Simulation summary

Compound, Symmetry, System, Theory, Remark, Volume [Å³/atom], measured
GaAlSc, I4/mmm, -, PET-OMat-S (machine-learned potential), -, 18.6, -
Fe2CuAl3, P4/mmm, +1.5% uniaxial strain along [110], r2SCAN, "doubtful: the cells may be in different spin or electronic states, so their differences needn't come from the stated change", 12.4, -
YZrN2, C2/m, -, PBEsol, -, 12.8, -
ZnPtBa, Cmcm, -, r2SCAN, -, 26.0, -
CdLa3, Pm-3m, -, PET-MAD-S 1.6 (machine-learned potential), -, 31.9, -
zinc blende InN, -, +1.2% equibiaxial strain in (001), r2SCAN, -, 15.8, unstrained InN (P63mc): volume = 15.39 Å³/atom (diffraction)
Zn3BeTe4, I-42m, -2% equibiaxial strain in (001), PET-OMAD-S+D3(BJ) (machine-learned potential), -, 25.0, -
MgAgSr2, Amm2, -, MS-PBEl, -, 36.7, -
orthorhombic ZnSiN2, Pna21, +1% equibiaxial strain in (001), r²SCAN+D3(BJ), -, 10.3, -
L12 FeNi3, Pm-3m, -, r²SCAN+rVV10, -, 10.7, volume = 11.14 Å³/atom (diffraction)
wurtzite ZnSe, P63mc, -, Stillinger-Weber (force field), -, 22.8, volume = 22.39 Å³/atom (diffraction)
BaS3, P-421m, +1% equibiaxial strain in (001), r2SCAN, -, 25.5, unstrained BaS3 (P21212): volume = 24.16 Å³/atom (diffraction)
RhNiCa2, Immm, -, HSE06, -, 19.8, -
scheelite-type ZrGeO4, -, -, PET-OMat-S+D3(BJ) (machine-learned potential), -, 10.6, volume = 10.41 Å³/atom (diffraction)
InLiNa2Br2Cl4, P1, -, LDA, -, 24.2, -
KCO3, R-3c, -, r2SCAN, -, 17.4, KCO3 (P21/c): volume = 14.96 Å³/atom (diffraction)
Rh2LaSi2N, I4/mmm, +3% equibiaxial strain in (100), HSE06, -, 16.1, -
CuIrHf, Cmcm, +1.6% equibiaxial strain in (010), PET-OMat-S (machine-learned potential), -, 16.5, -
gamma-PbCsI3, -, uniaxial strain ε = -2.4% along [100], PBEsol, -, 43.4, "unstrained PbCsI3 (Pnma): volume = 44.39 Å³/atom (293 K, diffraction)"
GaInW2O8, Imm2, pressure: 6 GPa, MACE-MPA-0 (machine-learned potential), -, 11.6, -
zinc-blende ZnS, F-43m, +2% uniaxial strain along [110], r2SCAN, -, 19.7, unstrained ZnS (F-43m): volume = 20.51 Å³/atom (diffraction)
Zn3Cd2S4Se, I-4m2, -, PBE0, -, 22.6, -
InB3Sb2As2, R3m, -, PBEsol, -, 18.9, -
Ag2InBSe4, I-4, -, r2SCAN, -, 23.5, -
AgScSe2, P-3m1, -, PBEsol, -, 20.8, -
TeSe2, C2, -, PET-OMat-S+D3(BJ) (machine-learned potential), doubtful: it relaxed to a cell whose proportions differ from the given one's by over 8%, 26.9, -
AuCsC2, P4/mmm, -, r2SCAN, -, 29.7, -
Hf3PtSe8, P-3m1, +1.6% biaxial strain in the (0001) plane, rVV10, -, 25.5, -
In3AlN3Sb, Cm, -, PBEsol, -, 17.5, -
CdMg3Se4, Cmmm, -, vdW-DF3-opt2, -, 21.2, -
tetragonal SiS2, I-42d, -0.8% biaxial strain in the (110) plane, LDA, -, 20.3, unstrained SiS2 (I-42d): volume = 21.34 Å³/atom (diffraction)
W2SiC, Imm2, -, PBEsol, -, 12.6, -